According to r²SCAN, GeSn$_{2}$N$_{4}$ (Pm) (at 6 GPa) has a computed smallest direct gap of 1.023 eV.

According to WC, K2SiF6 (Fm-3m) (+1% biaxial strain in the (111) plane) has a computed smallest direct gap of 8.080 eV. Measurements on unstrained K2SiF6 (Fm-3m) find an optical gap of 9.6 eV (powder, 7.3 K, exciton peak in synchrotron VUV luminescence excitation spectrum).

According to AM05, a nanosheet of InSe (+0.5% in-plane biaxial strain) has a computed smallest direct gap of 1.509 eV.

At the rVV10 level, CdSnO$_{2}$ (P4/nmm) (at 2 GPa) shows a computed smallest direct gap of 1.371 eV.

At the HSE06 level, zinc-blende ZnS (F$\bar{4}$3m) shows a computed smallest direct gap of 3.243 eV. Measurements on it find a band gap of 3.67 eV (sphalerite).

According to PBEsol, ZnTe ((001) plane strained biaxially by +2.25%, remaining dimensions unchanged) has a computed smallest direct gap of 0.974 eV. Experimentally, unstrained ZnTe (cubic, F-43m) has a band gap of 2.2 eV (298 K).

According to r2SCAN+D3(BJ), CdZn$_{3}$S$_{2}$Se$_{2}$ (R3m) ((11$\bar{2}$0) plane strained biaxially by +2.4%, remaining dimensions unchanged) has a computed smallest direct gap of 1.573 eV.

At the PBE+D3(BJ) level, phenacite-type Ge$_{3}$N$_{4}$ shows a computed smallest direct gap of 2.178 eV.

According to r²SCAN, GaAl$_{5}$P$_{6}$ (Cm) (uniaxial strain ∥ [010]: -1.6%) has a computed smallest direct gap of 1.986 eV.

At the r²SCAN level, C (Ia-3) shows a computed smallest direct gap of 2.684 eV. Experimentally, C (diamond, Fd-3m) has a smallest direct gap of 7.3 eV (298 K).

At the HSE06@PBE level, ordered AlSe$_{0.5}$S$_{0.5}$ (P$\bar{6}$m2) shows a computed smallest direct gap of 3.109 eV.

According to HSE06@PBE, GeWO$_{5}$ (I4mm) has a computed smallest direct gap of 4.018 eV.

At the optB88-vdW level, MgZnSi$_{2}$O$_{6}$ (Cm) (uniaxially strained by +2% along [010], zero transverse strain) shows a computed smallest direct gap of 3.631 eV.

At the PBE level, Cd6SeSTe4 (P3) (ε_[1-100] = -2.4%, uniaxial) shows a computed smallest direct gap of 0.298 eV.

According to HSE06@PBE, InGaO$_{3}$ (R3c) has a computed smallest direct gap of 3.608 eV. Experimentally, InGaO3 (β-Ga2O3 type, C2/m) has a band gap of 3.3 eV (approximate).

At the GW (G0W0 from LDA) level, wurtzite AlSb shows a computed smallest direct gap of 1.370 eV. In experiments on AlSb (F-43m), the smallest direct gap is 2.22 eV (single crystal, 300 K, p-type, electroreflectance).